{"compound": "Y2Pt2AsSb", "space_group": "R3m", "method": "MACE-MPA-0 (machine-learned potential)", "elastic constant C44 [GPa]": 26.83, "isotropic Poisson ratio (VRH)": 0.359, "longitudinal acoustic velocity (polycrystalline average) [km s⁻¹]": 4.014, "shear sound speed (polycrystalline) [km s⁻¹]": 1.885, "Debye temperature from elastic constants [K]": 222.1}
{"compound": "K2CaNI", "space_group": "P4/mmm", "method": "optB86b-vdW", "heat of formation [eV/atom]": -0.72}
{"compound": "Hf2Pt3Se10", "space_group": "P-3m1", "system": "cell parameters taken from Ti2Pt3Se10", "method": "DFT (PBE)", "density of states N(E) averaged over approximately EF ± 0.4 eV [states/eV per atom]": 0.184}
{"compound": "Ta3N5", "space_group": "Imm2", "experiment": "Ta3N5 (Cmcm): volume 12.82 Å³/atom (diffraction)", "method": "DFT (PBE)", "volume per atom [Å3/atom]": 11.5}
{"compound": "Ta2Mo3C5", "space_group": "P-6m2", "method": "DFT (PBE)", "remark": "doubtful: it includes the strain energy of another functional's geometry", "heat of formation [eV/atom]": -0.21}
{"compound": "SnSiO4", "space_group": "Cmmm", "system": "under biaxial strain of +1.5% in the (010) plane", "method": "GW (G0W0 from LDA)", "computed smallest direct gap [eV]": 3.798}
{"compound": "MgCdSn2O6", "space_group": "R3", "system": "under biaxial strain of +1% in the (0001) plane", "method": "DFT (PBEsol)", "effective mass of electrons [m0]": 0.22}
{"compound": "Fe3CoNi8", "space_group": "Pmmm", "method": "MACE-MPA-0 (machine-learned potential)", "Voigt–Reuss–Hill shear modulus [GPa]": 101.9, "E_VRH [GPa]": 262.5}
{"compound": "Co2FeAl", "space_group": "Cmmm", "system": "Cmmm configuration, 67% heteroatomic pairs", "method": "PET-OMat-S (machine-learned potential)", "volume per atom [Å3/atom]": 11.6}
{"compound": "SnS2", "space_group": "I4/m", "experiment": "SnS2 (2H, P-3m1): band gap 2.2 eV (indirect)", "method": "DFT-LDA", "computed energy band gap [eV]": 0.00}
{"compound": "Sr2ZrSnO6", "space_group": "I4/m", "system": "under biaxial strain of +2.25% in the (001) plane", "method": "r2SCAN meta-GGA", "remark": "doubtful", "directionally averaged hole effective mass (harmonic mean) [m0]": 2.076, "E_strained − E_unstrained [meV per atom]": 11.67}
{"compound": "Na2LaYO4", "space_group": "C2/m", "system": "uniaxial strain ∥ [100]: -1%", "method": "DFT (PBE)", "volume per atom [Å3/atom]": 15.3}
{"compound": "Sn6GeSi9", "space_group": "R3m", "system": "-1% uniaxial strain along [11-20]", "method": "DFT (PBEsol)", "volume per atom [Å3/atom]": 25.9}
{"compound": "Co3PdTe4", "space_group": "P2/m", "system": "under biaxial strain of -2.4% in the (100) plane", "method": "DFT (PBE)", "remark": "doubtful", "cell parameter a [Å]": 5.553, "b lattice parameter [Å]": 3.874, "length of lattice vector c [Å]": 6.810, "mass density [g/cm^3]": 8.997, "average distance from each atom to its closest neighbor [Å]": 2.590, "minimum first-shell distance around Pd [Å]": 2.714}
{"compound": "Pb4SSe3", "space_group": "P4/mmm", "system": "uniaxial strain ∥ [001]: -4.5%", "method": "r2SCAN meta-GGA", "σ (uniaxial, tension positive) [GPa]": -7.797}
{"compound": "ScGa3O6", "space_group": "Cm", "method": "TPSS", "volume per atom [Å3/atom]": 11.4}